| formula | symmetry | system | experimental value | functional | remark | result |
|---|---|---|---|---|---|---|
| Sc₃In₃GaN₇ | No. 160 | +0.75% biaxial strain in the (0001) plane | - | DFT-PBEsol | - | directionally averaged hole effective mass (harmonic mean) 0.467 m_0; E_strain 1.666 meV/atom; ⟨σ∥⟩ (tension positive) 3.264 GPa |
| ilmenite-type MgSnO3 | R-3 | - | - | PBE+D3(BJ) | - | compression modulus 139 GPa |
| HfTiN₂ | No. 123 | -1% biaxial strain in the (100) plane | - | WC | - | density of electronic states g(E) within roughly 0.2 eV on either side of the Fermi level 0.385 states/eV per atom; ⟨vF⟩ 7.762 10⁵ m/s |
| TbAl₄ | No. 74 | -3% biaxial strain in the (001) plane, other dimensions held | - | MACE-MPA-0 (machine-learned potential) | - | E_strain 21.18 meV/atom; ⟨σ∥⟩ (tension positive) -6.428 GPa |
| Ge₂Bi₂Te₅ | No. 8 | +1.5% uniaxial strain along [100] | - | HSE06@PBE | - | computed min. direct gap 0.624 eV |
| Pd₂GeSi | No. 11 | - | - | DFT-PBE | - | density of electronic states g(E) within roughly 0.2 eV on either side of the Fermi level 0.282 states/eV per atom |
| Ba₃Hf₃Al₂O₂ | No. 115 | - | - | r2SCAN+rVV10 | doubtful: it includes the strain energy of another functional's geometry | formation energy -0.84 eV/atom |
| TiPd4AlI2 | Imm2 | +2.4% biaxial strain in the (001) plane, other dimensions held | - | DFT (LDA) | - | density of electronic states g(E) within roughly 0.2 eV on either side of the Fermi level 0.710 states/eV per atom |
| Ca₂SnPCl₃ | No. 123 | - | - | PET-OMat-S (machine-learned potential) | - | C44 10.59 GPa; Poisson's ratio from the Hill-averaged bulk and shear moduli 0.306; longitudinal sound velocity vl (polycrystalline) 4.746 km s⁻¹; transverse acoustic velocity vT in polycrystalline form 2.507 km s⁻¹; θD^el 277.0 K |
| Ba₄SbNbS₈ | No. 12 | -2.4% uniaxial strain along [010] | - | DFT-PBE | doubtful: the k-mesh, or the interpolation on it, may be too coarse | mean nearest-neighbour distance 2.672 angstrom; shortest bond length from Ba to its first coordination sphere 3.023 angstrom; longest Ba bond length in the first coordination shell 3.589 angstrom |
| SiGe₅N₈ | No. 82 | -1% biaxial strain in the (001) plane | - | DFT-PBE | - | E_strain 1.939 meV/atom; ⟨σ∥⟩ (tension positive) -2.609 GPa |
| L10 TiGa | P4/mmm | +2.4% biaxial strain in the (001) plane | - | PET-MAD-S 1.6 (machine-learned potential) | without LO-TO splitting | highest Γ-point phonon frequency 266 cm^-1 |
| RhPd | P4/mmm | -1.2% uniaxial strain along [110] | - | DFT-PBEsol | - | average volume per atom 14.0 Å^3/atom |
| Hf₂Si₂PCl | No. 99 | - | - | DFT-PBE | - | average volume per atom 17.2 Å^3/atom |
| HGaO₂ | No. 198 | - | - | r2SCAN+rVV10 | doubtful: it includes the strain energy of another functional's geometry | total energy with respect to the Pmn21 structure 96.79 meV/atom |
| InSb | - | - | formation enthalpy -30.5 kJ/mol | revTPSS | - | formation energy -0.04 eV/atom |
| SnGeSi₄N₈ | No. 6 | +0.5% biaxial strain in the (001) plane | - | DFT-PBE | - | longest Ge bond length in the first coordination shell 1.906 angstrom; (001) out-of-plane strain -0.348 % |
| Pb₂SnO₄ | No. 135 | - | a = 8.738 Å (tetragonal) | DFT-PBE | - | unit-cell parameter a 8.924 angstrom; cell parameter along the c axis 6.481 angstrom; ρ 7.685 g/cm3; mean nearest-neighbour distance 2.142 angstrom; shortest bond length from Pb to its first coordination sphere 2.236 angstrom; longest Pb bond length in the first coordination shell 2.359 angstrom |
| Ba2ZrTiO6 | Amm2 | -1% biaxial strain in the (100) plane | - | rigid-ion Morse (force field) | doubtful | E_strain 2.967 meV/atom; ⟨σ∥⟩ (tension positive) -3.506 GPa |
| SrCuPt | Imma | - | - | DFT-PBEsol | - | formation energy -0.49 eV/atom |
| AgCu₂CrO₄ | No. 15 | - | - | PBE+U | - | average volume per atom 12.9 Å^3/atom |
| B2SbAs | P-4m2 | - | - | GW (G₀W₀@PBE) | - | computed band gap 1.26 eV |
| ZnO | No. 216 | +2% biaxial strain in the (111) plane, other dimensions held | unstrained ZnO (zinc blende, F-43m): band gap 3.27 eV | GW (G₀W₀@PBE) | - | computed min. direct gap 1.506 eV |
| MgFe12Cd12Al4 | I-43m | - | - | DFT-PBE | - | net magnetization 0.95 μ_B/atom |
| anti-CdI2-type Ti2O | P-3m1 | - | - | DFT-PBEsol | doubtful | Drude plasma frequency for light polarized in the basal plane 2.959 eV |
| S | No. 152 | - | - | DFT-r2SCAN | doubtful: it includes the strain energy of another functional's geometry | total energy with respect to the P3221 structure 0.02 meV/atom |
| VN | No. 225 | on the lattice of NbN | unstrained VN (NaCl type, Fm-3m): band gap 0 eV (a metal, no gap) | DFT-PBEsol | - | computed band gap 0.00 eV |
| ScNbP2I2 | P2/m | - | - | PBE+D3(BJ) | - | ρ 5.213 g/cm3; mean nearest-neighbour distance 2.591 angstrom; unit-cell parameter a 6.178 angstrom; lattice parameter b 3.662 angstrom; cell parameter along the c axis 6.433 angstrom; angle β between the conventional lattice vectors a and c 96.81 ° |
| LiZn₂InSe₄ | No. 121 | - | - | PET-OMAD-S (machine-learned potential) | - | softest optical mode frequency at q = 0 (negative if unstable) 64.83 cm^-1 |
| half-Heusler NbFeSb | - | - | Debye temperature 375 K (polycrystal, calorimetric, C/T vs T² fit below 11 K) | DFT-PBEsol | - | C44 71.03 GPa; Poisson's ratio from the Hill-averaged bulk and shear moduli 0.295; longitudinal sound velocity vl (polycrystalline) 5.843 km s⁻¹; transverse acoustic velocity vT in polycrystalline form 3.148 km s⁻¹; θD^el 406.8 K |
| PtTl4 | Im-3m | at 4 GPa | - | DFT-r2SCAN | - | unit-cell parameter a 6.462 angstrom; ρ 12.46 g/cm3; mean nearest-neighbour distance 2.798 angstrom; shortest bond length from Tl to its first coordination sphere 2.798 angstrom; longest Tl bond length in the first coordination shell 2.798 angstrom; ΔV/V -7.635 % |
| hexagonal NbB₂ | - | +2% uniaxial strain along [0001], other dimensions held | - | DFT-r2SCAN | - | softest optical mode frequency at q = 0 (negative if unstable) 404.7 cm^-1 |